HSEsol run on PtPd3 [P-6m2], (11-20) facet, film 6.8 angstroms in thickness (remark: doubtful: it includes the strain energy of another functional's geometry) finished: specific surface energy = 1.9 J m⁻²
HISS run on Ti2TaAg3Al6 [I4mm] finished: density of states within about 0.4 eV of the Fermi energy = 0.392 states/eV per atom
PBEsol+DMFT run on WMoSe4 [P-6m2] finished: highest long-lived on-site d-electron moment in the paramagnetic (PM) phase = 0.000 μ_B, largest instantaneous d-shell moment m_inst = 1.761 μ_B
SevenNet-l3i5+D3(BJ) (machine-learned potential) run on LaInF6 [Fm-3m], O_{F} defect, substituted fraction x = 1/24 finished: substitution energy = 3.8 eV
SevenNet-0 (machine-learned potential) run on PbCdOCl2 [P21/c], (010) surface, 18.1 Å film finished: specific surface energy = 0.1 J m⁻²
MS-PBEl run on Hf2RuRh [Fm-3m], Fe substituting for Rh, 1 in 8 finished: density of states within about 0.4 eV of the Fermi energy = 0.669 states/eV per atom, spin polarization near the Fermi level = 5.79 %, net magnetic moment of the simulation cell (spin only) = 1.915 μ_B, largest atomic spin magnetic moment = 1.638 μ_B
DFT (LDA) run on MoMnAs [F-43m], (110) facet, film 11.9 angstroms in thickness finished: net magnetization = 0.2 μB per atom
DFT (r2SCAN) run on RbC [Pnma], (010) facet, film 4.7 angstroms in thickness (remark: doubtful: it includes the strain energy of another functional's geometry) finished: specific surface energy = 0.2 J m⁻²
hybrid DFT (HSE06) run on MnS2 [R-3m], sheet, 2 layers (remark: doubtful) finished: calculated electronic band gap = 0.5 eV; vs measured: bulk MnS2 (Pa-3): band gap 2.0 eV (approximate value quoted from Zhou et al.)
DFT-PBEsol run on Cr23C6 [Fm-3m], Al substituting for Cr (4-fold site), 1 in 23 finished: density of states within about 0.4 eV of the Fermi energy = 0.887 states/eV per atom
DFT-PBEsol run on LaY3Pd12 [P4/mmm] finished: density of states within about 0.4 eV of the Fermi energy = 0.562 states/eV per atom
rev-vdW-DF2 run on potassium hexachloroniobate(IV) (K2NbCl6) [P4/mnc], V_{Nb}^{0} defect, 36-site supercell finished: density of states within about 0.4 eV of the Fermi energy = 0.480 states/eV per atom
DFT-PBEsol run on YbPdPb [P-62m], Y_{Yb} defect, substituted fraction x = 1/9 (remark: doubtful: the average over energy may be far from the value at the Fermi level itself, and can even change the other way) finished: density of states within about 0.4 eV of the Fermi energy = 3.970 states/eV per atom
DFT (r2SCAN) run on Hf3Cu6Ga5 [C2/m], V_{Cu}^{0} defect (6-fold site), 28-site supercell finished: average nearest-neighbor outward relaxation at the defect site = -0.012 angstrom, largest displacement of a host atom = 0.450 angstrom
hybrid DFT (HSE06) run on Al4CO4 [Cmc21], Nb substituting for Al (site 3 of 3), 6.25% Nb finished: a-axis lattice constant = 5.799 angstrom, b-axis length = 8.553 angstrom, cell length c = 9.200 angstrom, mean dopant-site bond length (CN = 4) = 2.050 angstrom, relative change in volume per atom = 2.303 %
HSE06@PBE run on CdSe, (10-10) film, about 11 Å thick finished: ionization energy = 6.2 eV
HLE17 run on Ba2CaMoO6 [C2/m], (010) facet, film 8.8 angstroms in thickness finished: ionization energy = 6.6 eV
DFT (r2SCAN) run on TaIrSi [Pnma], Hf_{Ta} defect, substituted fraction x = 1/8 finished: a-axis lattice constant = 6.408 angstrom, b-axis length = 3.799 angstrom, cell length c = 7.287 angstrom, mean dopant-site bond length (CN = 15) = 2.971 angstrom, relative change in volume per atom = 0.781 %
mTASK run on Ta2IrB2 [P4/mbm], neutral Ir vacancy, 30-atom cell finished: density of states within about 0.4 eV of the Fermi energy = 0.386 states/eV per atom
DFT (r2SCAN) run on RhCo3Ni2Al6 [Fmmm], Ag_{Ni} defect, substituted fraction x = 1/4 finished: density of states within about 0.4 eV of the Fermi energy = 0.284 states/eV per atom, spin polarization near the Fermi level = 20.95 %, net magnetic moment of the simulation cell (spin only) = 6.46 μ_B, largest atomic spin magnetic moment = 1.211 μ_B
DFT (r2SCAN) run on δ′-NbN [P63/mmc], Sb substituting for Nb, 1 in 18 finished: a-axis lattice constant = 2.982 angstrom, cell length c = 5.635 angstrom, mean dopant-site bond length (CN = 6) = 2.378 angstrom, relative change in volume per atom = 1.786 %
r²SCAN+D3(BJ)-ATM run on Zn8SSe7 [R3m], S_{Se}^{0} defect (site 7 of 7), 48-site supercell finished: calculated largest spacing between adjacent energy levels near the Fermi level = 1.909 eV, calculated electronic gap between occupied and empty levels = 1.909 eV
hybrid DFT (HSE06) run on Mg3Y3RhPd2 [P-62m], (10-10) facet, film 12.6 angstroms in thickness finished: work function = 3.0 eV
DFT-PBEsol run on cubic potassium tantalate, Re_{Ta} defect, substituted fraction x = 1/7 (remark: doubtful: two programs disagree under PBEsol) finished: substitution energy = 5.5 eV